Simulation summary

crystal & space group & method & result & measured \\
\hline
Co$_{2}$Pt$_{2}$Zn intermetallic & Immm & PBE & volume 13.5 Å³/atom & - \\
manganese copper phosphide (MnCuP) & P4/nmm & r2SCAN+rVV10 & computed band gap 0.29 eV & - \\
YbMgIn intermetallic & P$\bar{6}$2m & r2SCAN & bulk modulus 43 GPa & - \\
indium gallium zinc oxide (ZnInGaO$_{4}$) & R3m & r2SCAN+rVV10 & net moment 0.00 μB/atom & - \\
sodium vanadium tungsten oxide (NaVWO$_{6}$) & Cm & PBEsol & net moment 0.00 μB/atom & - \\
NpOsPt & P3m1 & PBE & energy of formation -0.26 eV/atom & - \\
manganese silver oxide (MnAg$_{11}$O$_{2}$) & C2/m & r2SCAN & volume 15.8 Å³/atom & - \\
magnesium sulfate (MgSO$_{4}$) & I$\bar{4}$ & DD-r2SCANH & excess of the least direct gap over the band gap by DD-r2SCANH 0.00 eV & - \\
barium hexafluorosilicate (BaSiF$_{6}$) & R$\bar{3}$m & r2SCAN+rVV10 & volume 12.8 Å³/atom & volume = 13.08 Å³/atom (diffraction) \\
lanthanum rhodium telluride (LaRhTe) & P6$_{3}$mc & r2SCANh & computed band gap 0.00 eV & - \\
ordered Na$_{0.5}$Li$_{0.5}$AgI$_{2}$ & I$\bar{4}$m2 & r2SCAN & computed least direct gap 3.17 eV & - \\
BiNiO(AsO4) & P-1 & r2SCAN+U & largest atomic moment 1.71 μB; magnetisation 0.00 T; lead of parallel spins over the best other order -2 meV per magnetic atom & - \\
Ca2IrH5 & P4/nmm & r2SCAN & net moment 0.00 μB/atom & - \\
SrHg(CO3)2 & P21/c & HSE06 & computed least direct gap 4.92 eV & - \\
gadolinium cadmium chromium sulfide (GdCdCrS$_{4}$) & Imma & PBE & largest atomic moment 6.84 μB; magnetisation 0.29 T & - \\
copper scandium sulfide (CuScS$_{2}$) & P3m1 & HSEsol & computed band gap 1.86 eV & band gap = 2.05 eV (powder, diffuse reflection spectroscopy) \\
Ru2ZnSi2 & I4/mmm & r2SCAN & computed band gap 0.00 eV & - \\
Fe5Co8Ge3 & Pm-3m & r2SCAN & density 8.67 g/cm³; energy above competing phases 5 meV/atom; cohesive energy 4.75 eV/atom; states at Fermi level 0.19 per eV per atom & - \\
Y3FePd2Al3 & P-62m & r2SCAN & density 5.80 g/cm³; cohesive energy 4.68 eV/atom; states at Fermi level 0.601 per eV per atom & - \\
NaCl-type neodymium monosulfide & - & PBE & density 6.14 g/cm³; energy above competing phases -144 meV/atom; states at Fermi level 0.47 per eV per atom & density = 6.36 g/cm³ (cubic) \\
AlB$_{2}$Mn$_{2}$PtRh$_{4}$ & Pmc2$_{1}$ & r2SCAN & volume 12.6 Å³/atom & - \\
cotunnite-type calcium hydride & Pnma & r2SCAN & energy of formation -0.67 eV/atom & formation enthalpy = -189 kJ/mol, or -0.653 eV/atom (298.15 K) \\
FeB-type NiY & Pnma & r2SCAN & energy of formation -0.37 eV/atom & - \\
magnesium vanadium sulfide (MgVS$_{2}$) & R$\bar{3}$m & HSE06 & net moment 0.00 μB/atom & - \\
arsenic pentafluoride (AsF$_{5}$) & I4/m & r2SCAN+rVV10 & volume 12.2 Å³/atom & AsF5 (P63/mmc): volume = 15.42 Å³/atom (diffraction) \\
FeRhF8 & C2/m & PET-OMat, harmonic (on a structure that the potential relaxed and DFT didn't) & lowest optical phonon at Γ (negative if imaginary) by a learned potential 21 cm⁻¹; highest phonon at Γ without the LO shift by a learned potential 678 cm⁻¹; lowest phonon among the waves that double the cell (negative if imaginary) by a learned potential 10 cm⁻¹; most imaginary phonon (negative, or 0 if there is none) by a learned potential 0 cm⁻¹; top of the phonon spectrum by a learned potential 694 cm⁻¹; mean phonon frequency by a learned potential 287 cm⁻¹ & - \\
lithium iron silicate (Li$_{2}$FeSiO$_{4}$) & I$\bar{4}$ & r2SCAN+U & volume 10.4 Å³/atom & Li2FeSiO4 (Pmn21): volume = 10.44 Å³/atom (diffraction) \\
boron subphosphide (B$_{6}$P) & R$\bar{3}$m & diffusion Monte Carlo on cohesion (with LDA's fixed nodes) & cohesive energy by diffusion Monte Carlo 6.01 eV per atom & - \\
copper gold oxide (CuAuO$_{2}$) & R$\bar{3}$m & r2SCAN & density 10.31 g/cm³; states at Fermi level 0.312 per eV per atom & - \\
CsMnVO4 & I-4 & r2SCAN+U & energy of formation -2.33 eV/atom & - \\
YbPdGa$_{2}$ intermetallic & Cmcm & r2SCAN & shear modulus 36 GPa; Young's modulus 95 GPa & - \\
LiTl2VO4 & I-4 & r2SCAN & net moment 0.00 μB/atom & - \\